Computed values

With r²SCAN, we obtain for ZrSnO4 [C2, monoclinic] (+0.5% biaxial strain in the (001) plane) an a-axis lattice constant of 10.56 Å, a b of 5.759 Å, a lattice parameter c of 9.843 Å, a crystallographic density Dx of 3.043 g cm⁻³, a mean distance to the closest neighbouring atom of 1.944 Å and a minimum distance from Zr to its nearest neighbors of 1.952 Å.

Calculations on InAlN2 [I-42d, tetragonal] with GGA-PBEsol yield an a-axis lattice constant of 4.700 Å, a lattice parameter c of 9.206 Å, a crystallographic density Dx of 5.547 g cm⁻³ and a mean distance to the closest neighbouring atom of 1.965 Å.

Calculations on LaFe3Si2 [P6/mmm, hexagonal] (-2.4% biaxial strain in the (0001) plane) with GGA-PBE yield an a-axis lattice constant of 5.177 Å, a lattice parameter c of 3.769 Å, a crystallographic density Dx of 6.884 g cm⁻³, a mean distance to the closest neighbouring atom of 2.502 Å, a minimum distance from La to its nearest neighbors of 2.989 Å and a maximum first-shell La–neighbour separation r_max of 3.202 Å.

With GGA-PBE, we obtain for α-cadmium sulfate an a-axis lattice constant of 6.588 Å, a b of 4.857 Å, a lattice parameter c of 4.888 Å, a crystallographic density Dx of 4.426 g cm⁻³, a mean distance to the closest neighbouring atom of 1.622 Å and a minimum distance from S to its nearest neighbors of 1.479 Å. As measured, it has a = 6.558, b = 4.698, c = 4.719 Å (diffraction, on the paper's own axes) and a density of 4.7 g/cm³ (288 K).

Calculations on ZrTiSi2 [Pmmn, orthorhombic] with GGA-PBEsol yield an a-axis lattice constant of 3.675 Å, a b of 7.451 Å, a lattice parameter c of 4.731 Å, a crystallographic density Dx of 5.006 g cm⁻³ and a mean distance to the closest neighbouring atom of 2.607 Å.

With LDA, we obtain for a sheet of BiInSe3 an a-axis lattice constant of 3.984 Å, a b of 6.926 Å, a mean distance to the closest neighbouring atom of 2.742 Å and a geometric thickness (center to center of the outermost atoms) of 6.749 Å.

Calculations on Ba8Sb4OH2 [I4/mmm] (+2.4% biaxial strain in the (001) plane) with GGA-PBEsol yield an a-axis lattice constant of 5.300 Å, a lattice parameter c of 37.07 Å, a crystallographic density Dx of 5.114 g cm⁻³, a mean distance to the closest neighbouring atom of 2.915 Å, a minimum distance from Sb to its nearest neighbors of 3.368 Å and a maximum first-shell Sb–neighbour separation r_max of 4.177 Å. Measurements on unstrained Ba8Sb4OH2 (I4/mmm) find a = 5.153, c = 37.917 Å (X-ray diffraction).

With GGA-PBEsol, we obtain for HfTa2Nb2N5 [I4mm] an a-axis lattice constant of 3.097 Å, a lattice parameter c of 22.32 Å, a crystallographic density Dx of 12.35 g cm⁻³ and a mean distance to the closest neighbouring atom of 2.180 Å.

With r²SCAN+D3(BJ), we obtain for TiSn3Se8 [P2/m, monoclinic] an a-axis lattice constant of 6.160 Å, a b of 7.556 Å, a lattice parameter c of 6.550 Å, a crystallographic density Dx of 5.642 g cm⁻³, a mean distance to the closest neighbouring atom of 2.639 Å and an angle β between the conventional lattice vectors a and c of 90.30 degrees.

Calculations on Pb2AlNbO6 [P4/mmm] (+1.2% biaxial strain in the (110) plane) with GGA-PBEsol yield an a-axis lattice constant of 3.949 Å, a lattice parameter c of 7.894 Å, a crystallographic density Dx of 8.502 g cm⁻³, a mean distance to the closest neighbouring atom of 2.096 Å, a minimum distance from Al to its nearest neighbors of 1.953 Å and a maximum first-shell Al–neighbour separation r_max of 1.975 Å.

With r²SCAN, we obtain for TiTaO4 [P-421m, tetragonal] an a-axis lattice constant of 4.710 Å, a lattice parameter c of 6.139 Å, a crystallographic density Dx of 7.139 g cm⁻³, a mean distance to the closest neighbouring atom of 1.975 Å, a minimum distance from Ti to its nearest neighbors of 1.983 Å and a maximum first-shell Ti–neighbour separation r_max of 2.102 Å.

Calculations on TiRuO4 [Cmmm, orthorhombic] (+1.5% biaxial strain in the (100) plane) with GGA-PBE yield an a-axis lattice constant of 6.514 Å, a b of 6.762 Å, a lattice parameter c of 3.013 Å, a crystallographic density Dx of 5.329 g cm⁻³, a mean distance to the closest neighbouring atom of 1.985 Å and a minimum distance from O to its nearest neighbors of 1.962 Å.

With r²SCAN, we obtain for a sheet of MnSb2F12 (+1.5% uniaxial strain in its plane, at right angles to a shortest lattice vector) an a-axis lattice constant of 5.086 Å, a b of 5.601 Å, a mean distance to the closest neighbouring atom of 1.911 Å, a geometric thickness (center to center of the outermost atoms) of 7.350 Å, a minimum distance from Mn to its nearest neighbors of 2.113 Å and a maximum first-shell Mn–neighbour separation r_max of 2.126 Å.

Calculations on CuPt-ordered InGaSb2 (+1.5% biaxial strain in the (0001) plane) with GGA-PBEsol yield an a-axis lattice constant of 4.534 Å, a lattice parameter c of 21.75 Å, a crystallographic density Dx of 5.506 g cm⁻³, a mean distance to the closest neighbouring atom of 2.709 Å, a minimum distance from In to its nearest neighbors of 2.798 Å and a maximum first-shell In–neighbour separation r_max of 2.822 Å.

With GGA-PBEsol, we obtain for CaAgGaSb2 [P3m1, trigonal] (-2% biaxial strain in the (0001) plane) an a-axis lattice constant of 4.430 Å, a lattice parameter c of 7.500 Å, a crystallographic density Dx of 6.007 g cm⁻³, a mean distance to the closest neighbouring atom of 2.788 Å, a minimum distance from Ca to its nearest neighbors of 3.066 Å and a maximum first-shell Ca–neighbour separation r_max of 4.031 Å.

Calculations on TaNb2WC2 [P3m1] (P3m1 order with 20% unlike pairs) with GGA-PBE yield an a-axis lattice constant of 3.116 Å, a lattice parameter c of 9.753 Å, a crystallographic density Dx of 11.64 g cm⁻³ and a mean distance to the closest neighbouring atom of 2.171 Å.

Calculations on tetragonal perovskite lead titanate (at 8 GPa) with GGA-PBE yield an a-axis lattice constant of 3.893 Å, a lattice parameter c of 4.018 Å, a crystallographic density Dx of 8.265 g cm⁻³, a mean distance to the closest neighbouring atom of 2.023 Å, a minimum distance from Ti to its nearest neighbors of 1.811 Å and a maximum first-shell Ti–neighbour separation r_max of 1.811 Å. Experimentally, PbTiO3 (P4mm) at ambient pressure has a = 3.896 Å (perovskite cell, c/a 1.063). Experimentally, PbTiO3 (tetragonal, P4mm) at ambient pressure has a density of 7.999 g/cm³ (single crystal).

With r²SCAN+D3(BJ), we obtain for HCl (hydrogen chloride) [I4mm, tetragonal] (at 3 GPa) (remark: doubtful) an a-axis lattice constant of 3.549 Å and a relative volume change of -19.82 %.

With GGA-PBE, we obtain for HoCo12B6 [R-3m, rhombohedral] an a-axis lattice constant of 9.374 Å and a lattice parameter c of 7.390 Å. In the lab, it shows a = 9.451 Å (SrNi12B6 type, 298 K).

With LDA, we obtain for K2PtBr6 (potassium hexabromoplatinate(IV)) [Fm-3m, cubic] (at 2 GPa) an a-axis lattice constant of 9.771 Å, a crystallographic density Dx of 5.360 g cm⁻³, a mean distance to the closest neighbouring atom of 2.666 Å and an average distance from the Pt site to its 6 nearest neighbors of 2.440 Å. In experiments on K2PtBr6 (Fm-3m) at ambient pressure, a = 10.293 Å (experimental value quoted from Wruk et al.). In experiments on K2PtBr6 (J1_1 type, Fm-3m) at ambient pressure, the density is 4.57 g/cm³ (X-ray density).

Calculations on tetragonal barium carbide [I4/mmm, tetragonal] with GGA-PBE yield an a-axis lattice constant of 4.393 Å, a lattice parameter c of 7.252 Å, a crystallographic density Dx of 3.829 g cm⁻³ and a mean distance to the closest neighbouring atom of 1.841 Å. In the lab, it shows a = 4.4, c = 7.06 Å (C11 type) and a density of 3.9 g/cm³ (X-ray density).

With GGA-PBEsol, we obtain for In3Al2N2P3 [R3m, rhombohedral] (at 2.5 GPa) an a-axis lattice constant of 3.704 Å, a lattice parameter c of 46.71 Å, a crystallographic density Dx of 4.661 g cm⁻³ and a mean distance to the closest neighbouring atom of 2.198 Å.

Calculations on LuTiNi11 [Imm2, orthorhombic] with GGA-PBE yield an a-axis lattice constant of 4.664 Å, a b of 8.199 Å and a lattice parameter c of 8.265 Å.

Calculations on 21R-silicon carbide [R3m, rhombohedral] with GGA-PBE yield an a-axis lattice constant of 3.095 Å, a lattice parameter c of 53.14 Å, a crystallographic density Dx of 3.172 g cm⁻³, a mean distance to the closest neighbouring atom of 1.895 Å and a minimum Si–neighbor distance d_min of 1.894 Å. In experiments on it, a = 3.08, c = 52.89 Å (21R). In experiments on SiC (phase not stated), the density is 3.22 g/cm³ (true density).

Calculations on HfZr2N3 [P-3m1, trigonal] (-0.5% uniaxial strain along [11-20]) with r²SCAN yield an a-axis lattice constant of 3.167 Å, a lattice parameter c of 16.42 Å, a crystallographic density Dx of 9.415 g cm⁻³, a mean distance to the closest neighbouring atom of 2.272 Å, a minimum distance from N to its nearest neighbors of 2.256 Å and a maximum first-shell N–neighbour separation r_max of 2.305 Å.

With GGA-PBE, we obtain for Tb2Fe17C2 [C2/m, monoclinic] an a-axis lattice constant of 9.624 Å, a b of 8.584 Å, a lattice parameter c of 6.474 Å and an angle β between the conventional lattice vectors a and c of 98.60 degrees.

With GGA-PBEsol, we obtain for Mg2PdZn [P4/mmm] an a-axis lattice constant of 3.209 Å, a lattice parameter c of 6.335 Å, a crystallographic density Dx of 5.611 g cm⁻³, a mean distance to the closest neighbouring atom of 2.744 Å, a minimum distance from Pd to its nearest neighbors of 2.719 Å and a maximum first-shell Pd–neighbour separation r_max of 2.719 Å.

With r²SCAN, we obtain for Zn2SSe [P3m1, trigonal] (-3.6% biaxial strain in the (0001) plane) an a-axis lattice constant of 3.765 Å, a lattice parameter c of 26.15 Å, a crystallographic density Dx of 5.004 g cm⁻³, a mean distance to the closest neighbouring atom of 2.342 Å, a minimum distance from Se to its nearest neighbors of 2.383 Å and a maximum first-shell Se–neighbour separation r_max of 2.438 Å.

With GGA-PBE, we obtain for AgInSeS [I212121, orthorhombic] an a-axis lattice constant of 5.991 Å, a b of 6.105 Å, a lattice parameter c of 11.80 Å, a crystallographic density Dx of 5.135 g cm⁻³, a mean distance to the closest neighbouring atom of 2.561 Å and a minimum distance from S to its nearest neighbors of 2.529 Å.

With r²SCAN+D3(BJ), we obtain for B3N2P [Amm2, orthorhombic] an a-axis lattice constant of 6.809 Å, a b of 2.736 Å, a lattice parameter c of 14.49 Å, a crystallographic density Dx of 2.249 g cm⁻³ and a mean distance to the closest neighbouring atom of 1.561 Å.

Calculations on PtGe3Se3Te [P4/mmm, tetragonal] with r²SCAN yield an a-axis lattice constant of 5.593 Å, a lattice parameter c of 5.500 Å, a crystallographic density Dx of 7.503 g cm⁻³, a mean distance to the closest neighbouring atom of 2.750 Å, a minimum distance from Pt to its nearest neighbors of 2.750 Å and a maximum first-shell Pt–neighbour separation r_max of 2.797 Å.

Calculations on ScAlO3 (scandium aluminate) [R-3c, rhombohedral] with GGA-PBEsol yield an a-axis lattice constant of 5.119 Å, a lattice parameter c of 12.43 Å, a crystallographic density Dx of 4.236 g cm⁻³, a mean distance to the closest neighbouring atom of 1.911 Å, a minimum distance from Sc to its nearest neighbors of 2.022 Å and a maximum first-shell Sc–neighbour separation r_max of 2.022 Å. In experiments on ScAlO3 (perovskite, Pnma), the density is 4.28 g/cm³.